DFT results

compound & space group & method & result & measured \\
\hline
C$_7$H$_7$BrO$_2$ & P2$_1$, #4 & r2SCAN+rVV10 & atomic volume 10.2 Å^3/atom & volume = 10.61 Å³/atom (100 K, diffraction) \\
Na$_3$Ga(PO$_4$)$_2$ & P$\bar{1}$, #2 & r²SCAN & second-order elastic constant C$_{45}$ -1.9 GPa; second-order elastic constant C$_{46}$ 2.0 GPa; second-order elastic constant C$_{56}$ -1.1 GPa & - \\